{"formula": "Ni (nickel)", "measured": "C12 147 GPa (cubic, single crystal, 298 K), C44 124.2 GPa (fcc), ordered moment 0.6 μB (fcc, for Ni, 0 K, neutron diffraction), Poisson's ratio 0.31 (fcc, 298 K), longitudinal speed of sound 5.63 km/s (polycrystal, 293 K), transverse speed of sound 3105 m/s (fcc, polycrystal)", "xc": "GGA-PBE", "elastic constant C12 [GPa]": 156.2, "elastic constant C44 [GPa]": 127.4, "largest spin moment on one atom [μB]": 0.650, "Poisson's ratio (Hill average)": 0.294, "longitudinal speed of sound in a polycrystal [km/s]": 5.975, "transverse speed of sound in a polycrystal [km/s]": 3.228}
{"formula": "Co (cobalt)", "sg": "Fm3̄m, no. 225", "measured": "C12 160 GPa (298 K), C44 92 GPa (298 K), Poisson's ratio 0.337 (β (fcc), 298 K); Co (P63/mmc): longitudinal speed of sound 5.73 km/s (298 K), transverse speed of sound 3.04 km/s (polycrystal); Co (cubic close-packed (fcc), nanocrystalline, Fm-3m): ordered moment 1.8 μB (film, 21.6 nm, for Co, 300 K, SQUID magnetometry)", "xc": "GGA-PBE", "elastic constant C12 [GPa]": 175.3, "elastic constant C44 [GPa]": 146.4, "largest spin moment on one atom [μB]": 1.642, "Poisson's ratio (Hill average)": 0.295, "longitudinal speed of sound in a polycrystal [km/s]": 6.231, "transverse speed of sound in a polycrystal [km/s]": 3.357}